Simulation summary

| crystal | symmetry | system | theory | remark | result | experiment |
|---|---|---|---|---|---|---|
| B2 RhAl | Pm-3m | (110) surface, 6.4 Å film | PBEsol | - | E_vac − E_F 4.85 eV | - |
| zinc-blende cadmium sulfide | - | neutral cadmium self-interstitial, 32-atom cell | HSE06@PBE | - | theoretical widest band gap in the vicinity of the Fermi level 1.391 eV; theoretical energy gap between occupied and unoccupied states 1.028 eV | undoped CdS (zincblende, F-43m): band gap = 2.31 eV (direct) |
| orthorhombic Zr2NbCN2 | Imm2 | substitutional oxygen impurity at the nitrogen site (site 1 of 2), 10% O | r²SCAN | - | density of states N(E) averaged over approximately E_F ± 0.4 eV 0.332 states/eV per atom | - |
| TiNb2MoN4 | P-6m2 | neutral Nb vacancy, 32-atom cell, from the pure elements | PBE | - | defect formation energy 1.97 eV | - |
| γ-InSe | R3m | sheet, 2 layers | PBE+D3(BJ) | - | E_vac − E_CBM 4.59 eV | InSe (layered, R3m): electron affinity = 4.45 eV (few layers) |
| tetragonal In2GaPAs2 | I-4m2 | - | HSE06 | - | theoretical band gap 0.64 eV | - |
| trigonal MgBe2As2 | P-3m1 | (11-20) slab, 7.5 Å film | LDA | - | E_vac − E_CBM 4.03 eV | - |
| hexagonal TaN (tantalum nitride) | P63/mmc | (10-10) slab, 7.5 Å film | PBEsol | - | E_vac − E_F 4.43 eV | TaN (phase not stated): work function = 4.3 eV (film, approximate, gate metal) |
| hexagonal TiMoS2Se2 | P-6m2 | substitutional indium impurity at the titanium site, 1 in 4 | GFN1-xTB (tight binding) | doubtful: it relaxed to a cell whose proportions differ from the given one's by over 8% | density of states N(E) averaged over approximately E_F ± 0.4 eV 0.605 states/eV per atom | - |
| InGa2Sb3 | P3m1 | (11-20) surface, 8.8 Å film | HSE06 | - | E_vac − E_CBM 3.76 eV | - |
| tetragonal Nb4CN2 | I-4m2 | (100) slab, 8.8 Å film | PET-OMat-S (machine-learned potential) | - | surface energy γ 1.49 J m-2 | - |
| orthorhombic Fe2PtPd | Pmmm | (110) slab, 6.5 Å film | PET-OMat-S (machine-learned potential) | - | surface energy γ 1.70 J m-2 | - |
| trigonal In6Al5GaS6Se6 | P31m | - | r²SCAN+rVV10 | doubtful: it includes the strain energy of another functional's geometry | energy of mixing ΔE_mix (reference states: InGaSSe and InAlSSe, both in space group P3m1) 2.286 meV atom⁻¹ | - |
| InTe | P63/mmc | sheet, 1 layer | LDA | - | valence band maximum below the vacuum level 5.47 eV | - |
| cubic sodium thioantimonate | - | (001) slab, 14.2 Å film | LDA | - | valence band maximum below the vacuum level 6.07 eV | - |
| trigonal SrCeO3 (strontium cerate) | P3m1 | neutral oxygen monovacancy (9-fold site), 45-atom cell | PBE | - | total spin moment m_s of the cell 2 μ_B; maximum atom-resolved spin moment 0.302 μ_B | - |